{"compound": "Mo3Hf2Si", "space_group": "P6_3/mmc, #194", "method": "r2SCAN meta-GGA", "unscreened intraband plasma energy [eV]": 4.21, "minimum unscreened plasma energy over polarizations [eV]": 4.05, "lowest plasmon energy [eV]": 20.69, "total solar absorptance of an opaque surface [%]": 38, "fraction of daylight transmitted by a 10-nm-thick film [%]": 16, "width of the hyperbolic region [eV]": 0.00}
{"compound": "Ca3Al2Ge3", "space_group": "Cmcm", "method": "r2SCAN meta-GGA", "real permittivity ε′ at 633 nm": 15, "imaginary relative permittivity (2nk) at 633 nm": 15}
{"compound": "Y3GeO5(OH)3", "space_group": "P21/m", "method": "r2SCAN shifted to the HSE06 gap", "photon energy at which the direct absorption coefficient reaches 1 μm⁻¹ [eV]": 6.30, "theoretical onset energy in excess of the band gap E_g [eV]": 0.20, "photon energy at which the direct absorption coefficient reaches 10 μm⁻¹ [eV]": 6.97, "α at 589 nm (direct transitions only) [per μm]": 0.00, "ideal PCE at 0.5 μm absorber thickness (direct transitions only) [%]": 0.0}
{"compound": "monoclinic Ga2S3", "space_group": "Cc", "method": "HSE06 hybrid DFT", "theoretical smallest direct band-gap energy E_g,dir [eV]": 3.08, "theoretical band gap in the presence of spin-orbit coupling [eV]": 3.08, "observed": "band gap = 2.8 eV, band gap = 3.05 eV (monoclinic, single crystal, 300 K, thermoreflectance)"}